First-principles data

tetragonal MgZn2O3 (magnesium zinc oxide) [I4/mmm], -1.6% equibiaxial strain in (001); B1WC; calculated band gap: 3.0 eV [experiment: MgZn2O3 (alloy, P63mc): band gap = 3.99 eV (film, optical transmission)]
SrMgGa4 [P6/mmm]; PBEsol; ΔH_f: -0.4 eV per atom
SnMg3O4 [P-4m2]; PBEsol; average volume per atom: 14 A^3/atom
trigonal In2GaAl3P6 (indium gallium aluminum phosphide) [P31m]; r²SCAN-L; average volume per atom: 22 A^3/atom
tetragonal Mg-Ni-Ga compound MgNi2Ga [P4/mmm]; HSE06; softest optical mode frequency at q = 0 (negative if unstable): 155.4 cm⁻¹
hexagonal YPt6B2 (yttrium platinum boride) [P6/mmm]; HSE06; calculated band gap: 0.0 eV
monoclinic arsenic triselenide (As2Se3) [C2/m], uniaxially strained by -0.5% along [010]; r²SCAN+D3(BJ); lattice parameter a: 13.66 Å; b: 3.712 Å; length of lattice vector c: 9.513 Å; mass density: 5.344 g/cc; average nearest-neighbour interatomic distance: 2.478 Å; shortest bond length from As to its first coordination sphere: 2.415 Å [experiment: As2Se3 (C2/m): a = 13.37, b = 3.73, c = 9.31 Å (powder, diffraction, on the paper's own axes); unstrained As2Se3 (amorphous, glass): density = 4.64 g/cm³]
MoSi2-type Zr2Pd, strained +1.5% in shear between [110] and [001]; r²SCAN; average nearest-neighbour interatomic distance: 2.874 Å; shortest bond length from Zr to its first coordination sphere: 2.874 Å; maximum distance from Zr to its first-shell neighbors: 3.702 Å
orthorhombic TiNiGe (titanium nickel germanide) [Pnma], uniaxially strained by -2% along [010]; MACE-MPA-0 (machine-learned potential) (remark: without LO-TO splitting); highest phonon wavenumber at q = 0 (without LO–TO splitting): 287 cm⁻¹
cubic Er-Mn-Fe compound ErMnFe4 [F-43m]; PBEsol; magnetic moment: 2.1 μB/atom
tetragonal BeHg4Se5 (beryllium mercury selenide) [I-4], +2% equibiaxial strain in (001); PBEsol; calculated band gap: 0.0 eV
tetragonal cadmium orthosilicate (Cd2SiO4) [I-42d]; MACE-MPA-0 (machine-learned potential) (remark: without LO-TO splitting); highest phonon wavenumber at q = 0 (without LO–TO splitting): 820 cm⁻¹